First-principles data

We ran SCAN on TiIrO4 in Cmmm and found that its volume is 11 Å³/atom.
We ran r²SCAN on ordered Pt3Ge0.5Si0.5 in I-42m and found that its volume is 15 Å³/atom.
When Cs8Na2In2OS7 in P1 is calculated with r²SCAN+rVV10, the volume is 33 Å³/atom.
We ran r²SCAN on Ni6IrAl6Si2 in R-3m and found that its volume is 12 Å³/atom.
We ran r²SCAN on Sr2NF in R-3m and found that its volume is 19 Å³/atom.
When Ta3Pt3WSe6S8 in P-3 is calculated with r²SCAN, the volume is 22 Å³/atom.
We ran r²SCAN on Ca2SiS4 in Fd-3m and found that its volume is 22 Å³/atom.
We ran rev-vdW-DF2 on Ga4O5F2 in C2/m and found that its volume is 11 Å³/atom.
When BaSr2Sn2O7 in P42/mnm is calculated with r²SCAN, the volume is 15 Å³/atom.
When Cu23ZnAs7PoS32 in Cm is calculated with HSE, the volume is 19 Å³/atom.
When MnReO5 in C2/c is calculated with r²SCAN, the volume is 15 Å³/atom.
When SnGeSe2 in Pmc21 is calculated with vdW-DF3-opt2, the volume is 25 Å³/atom.
When BaSnTeSe in P4/nmm is calculated with optB86b-vdW, the volume is 34 Å³/atom.
We ran r²SCAN+rVV10 on PbSi2O6 in P-31m and found that its volume is 10 Å³/atom.
We ran r²SCAN on Si6O11S2 in C2 and found that its volume is 16 Å³/atom.
When skutterudite Ge3Ir2S3 is calculated with r²SCAN, the volume is 18 Å³/atom.
When NaMg15Hf15CrB64 in P6/mmm is calculated with r²SCAN, the volume is 10 Å³/atom.
We ran r²SCAN on CuGe2N3 in Cmc2_1 and found that its volume is 11 Å³/atom.
We ran r²SCANh on CaZn15S16 in Pm and found that its volume is 20 Å³/atom.
We ran r²SCAN on PaPt3 in Pm-3m and found that its volume is 18 Å³/atom.
We ran r²SCAN+rVV10 on Sc2SnSe4 in Pnma and found that its volume is 24 Å³/atom.
When Sc10Zr2Co4N in P-1 (no spin) is calculated with r²SCAN, the volume is 19 Å³/atom.
When Hg3(BF4)2F4 in P-1 is calculated with HSE06+D3, the volume is 15 Å³/atom.
When Nd4Si2PO8Cl in P2_1/m is calculated with r²SCAN, the volume is 15 Å³/atom.
When Cu3Al in Pmmn is calculated with r²SCAN, the volume is 12 Å³/atom.
When V3Ni9Cu3Zn in P2_1/m is calculated with r²SCAN, the volume is 11 Å³/atom.
When IrPt3Si2 in I-42d is calculated with r²SCAN, the volume is 15 Å³/atom.
When AgAl7F24 in P-1 is calculated with r²SCAN0, the volume is 11 Å³/atom.
We ran r²SCAN on Al8CO4N4 in P1 and found that its volume is 11 Å³/atom.
We ran r²SCAN on HfRu8Si7 in R3 and found that its volume is 14 Å³/atom.
When ordered GaSb0.5P0.5 in I-42d is calculated with HSE, the volume is 24 Å³/atom.
We ran r²SCAN on AlF3 in Pnma and found that its volume is 10 Å³/atom. Measurements on AlF3 (R-3c) find a volume of 10.90 Å³/atom (diffraction).